First-principles data

In₂NTi₂ (P3̄m1)
functional: r2SCAN+rVV10
D_calc: 6.97 g/cm^3
signed distance to the hull of all other phases (positive above): 123 meV/atom
E_coh per atom: 4.87 eV/atom
electronic density of states at the Fermi level N(EF): 0.85 per eV per atom

Ga2CrGeO8 (Amm2)
functional: r2SCAN
formation energy from the elements: -1.81 eV/atom

Al₄LaNi (Cmcm)
functional: r2SCAN
formation energy from the elements: -0.55 eV/atom

Se₄SiSr₂ (P2₁/m)
functional: HSE06
computed band gap Eg: 3.11 eV

CaAl2ThO6 (R32)
functional: r2SCAN
signed distance to the hull of all other phases (positive above): 32 meV/atom

Ge₃O₈Ti (P4̄m2)
functional: r2SCAN+rVV10
hole effective mass in the heaviest direction: 7.44 m_e
splitting between the top two valence bands at the VBM: 0.08 eV
minimum interband spacing to the next-higher band over near-edge electron states: 1.19 eV
minimum energy spacing between the highest and second-highest valence bands near the band edge: 0.00 eV

OSe₃W (0 0 1) (P2/c)
functional: r2SCAN+rVV10
surface energy per unit area: 0.17 J/m²

FNa (P6₃/mmc)
functional: Slack's formula on r2SCAN's elastic constants
lattice thermal conductivity estimated with the Slack equation at 300 K: 10.7 W/m-K
measured: FNa (Fm-3m): thermal conductivity 18.4 W/(m K) (300 K)

CuGaSe2, doped with 10^18.8 cm⁻³ Li, grown at 950 °C with anion share 1 and copper share 0.75
functional: HSE (33% exact exchange) defect energies with mass action
log10 of the hole concentration in cm⁻³: 19.66
common logarithm of the compensating charge per cubic centimetre: 17.87
dopant chemical potential relative to saturation: -0.743 eV

Cl₂LuO₂Sc (P2/m)
functional: r2SCAN
r2SCAN high-frequency relative permittivity: 3.52

alpha-F₂HK (I4/mcm)
functional: HSE06
computed smallest direct band-gap energy Eg,dir: 9.53 eV

AsKO₂ (Pbcm)
functional: r2SCAN+rVV10
formation energy from the elements: -1.71 eV/atom

PuS (R3̄m)
functional: r2SCAN
D_calc: 10.34 g/cm^3
signed distance to the hull of all other phases (positive above): -200 meV/atom
E_coh per atom: 5.28 eV/atom
electronic density of states at the Fermi level N(EF): 0.45 per eV per atom
measured: PuS (face-centered cubic, Fm-3m): density 10.6 g/cm³

AuPS₄ (0 0 1) (C2)
functional: band alignment in G0W0 (on r2SCAN's bands)
IP (G0W0): 6.94 eV
one-shot GW electron affinity at the most stable facet: 5.27 eV

C₂K₂ (Immm)
functional: r2SCAN+rVV10
formation energy from the elements: 0.15 eV/atom

Ba₃NPt (Pnma)
functional: r2SCAN+rVV10
average volume per atom: 28.3 A^3/atom